DFT results

[HSE06@PBE] β-Si3N4 [P63/m, #176], +1.6% uniaxial strain along [0001]: calculated smallest direct gap = 5.726 eV; vs measured: unstrained Si3N4 (cubic spinel, Fd-3m): band gap = 4.8 eV (powder, soft X-ray absorption and emission spectroscopy)
[Stillinger-Weber (force field)] Zn2SSe [P3m1], +1% biaxial strain in the (0001) plane: volume = 22 Å³/atom